hexagonal CsNaTe₂ (P6₃/mmc) / r2SCAN+rVV10 / mass per unit volume 3.91 g/cc / energy relative to the most stable decomposition products 105 meV atom⁻¹ / energy of cohesion 2.61 eV/atom
NaMo3Te3 (P63/m) / r²SCAN / net magnetic moment μ 0.00 μB/atom
Fe3RhB2 (Fmm2) / r²SCAN / V/N 9.8 Å3/atom
tetragonal CrZrF₆ (I4/mmm) / r2SCAN+U / maximum local moment m_max 3.16 Bohr magnetons / saturation magnetization 0.00 T / lowest energy among non-FM spin configurations, referenced to FM -1 meV per magnetic atom
monoclinic LiP (P2₁/c) / GGA-PBE / net magnetic moment μ 0.00 μB/atom
tetragonal KBe₄P₃ (P4/mmm) / r2SCAN+rVV10 / mass per unit volume 2.25 g/cc / energy of cohesion 3.86 eV/atom
hexagonal TiTaCrB₆ (P6̄m2) / r²SCAN / modulus of elasticity in shear 238 GPa / Young's modulus 550 GPa
hexagonal Cs₃KHgSe₃ (P6̄2c) / r2SCAN+rVV10 / net magnetic moment μ 0.00 μB/atom
W2Os4GaSb (P4/mmm) / r²SCAN / formation enthalpy 0.32 eV/atom
molysite (FeCl₃) / r²SCAN / V/N 24.4 Å3/atom [lab value: volume 23.12 Å³/atom (diffraction)]
hexagonal MgFe₃Ni₃P₄ (P6̄m2) / r²SCAN / mass per unit volume 6.24 g/cc / energy relative to the most stable decomposition products 13 meV atom⁻¹ / energy of cohesion 4.42 eV/atom / density of states at the Fermi energy 0.57 per eV per atom
FeO (P-1) / r2SCAN+U / V/N 10.7 Å3/atom [lab value: FeO (R-3m): volume 10.05 Å³/atom (10 K, diffraction)]
orthorhombic Cs₂Co₂O₅ (Aea2) / r2SCAN+U / lowest energy among non-FM spin configurations, referenced to FM -439 meV per magnetic atom
RbTl2ScF6 (Fm-3m) / r2SCAN+rVV10 / V/N 19.2 Å3/atom
monoclinic CONS (C2/c) / r2SCAN+D4 / formation enthalpy -0.21 eV/atom
triclinic YSbAs (P1̄) / r²SCAN / V/N 25.5 Å3/atom
triclinic RhGe₃BP₄ (P1) / r²SCAN / V/N 16.4 Å3/atom
tetragonal KH₄F₅ (P422) / HSE / calculated energy band gap 9.95 eV
tetragonal NaRa₂CuO₄ (I4/mmm) / r²SCAN / net magnetic moment μ 0.00 μB/atom
monoclinic TiAs₂Se₅ (C2) / vdW-DF-cx / mass per unit volume 5.23 g/cc / energy relative to the most stable decomposition products 60 meV atom⁻¹
NaLi3(SO4)2 (C2/m) / HSE / net magnetic moment μ 0.00 μB/atom
Cu3Co4O12 (Im-3) / GGA-PBE / net magnetic moment μ 0.31 μB/atom
cubic CsPaS₃ (Pm3̄m) / r2SCAN+rVV10 / V/N 29.2 Å3/atom
NaPbP2Se6 (Pc) / r²SCAN / net magnetic moment μ 0.00 μB/atom
orthorhombic Li₃Ni₂In₃O₈ (F222) / r2SCAN+U / maximum local moment m_max 1.68 Bohr magnetons / saturation magnetization 0.00 T / lowest energy among non-FM spin configurations, referenced to FM -36 meV per magnetic atom
tetragonal CsLaTiO₄ (P4/nmm) / HSE / calculated Eg (direct) 4.19 eV / mass per unit volume 5.58 g/cc / energy relative to the most stable decomposition products 40 meV atom⁻¹
tetragonal Tl₃BaCl₅ (P4/nmm) / r2SCAN+rVV10 / formation enthalpy -1.80 eV/atom
LiMnScSe3 (P6322), element: Mn / r2SCAN+U+V / mean U_LR (r2SCAN) 4.81 eV / mean extended Hubbard parameter V for metal–ligand pairs (r2SCAN, linear response) 0.11 eV
β-HfMo2O8 (C2/c) / r²SCAN / calculated Eg (direct) 3.39 eV
orthorhombic OsO₂F (C222₁) / r2SCAN+rVV10 / maximum local moment m_max 0.74 Bohr magnetons / saturation magnetization 0.00 T / unsigned degree of spin polarisation at EF 0.0 % / lowest energy among non-FM spin configurations, referenced to FM -53.1 meV per magnetic atom
tetragonal KBrF₂ (P4/mmm) / r2SCAN+rVV10 / V/N 20.6 Å3/atom
orthorhombic LaYSeS₂ (Cmc2₁) / HSE / calculated Eg (direct) 1.92 eV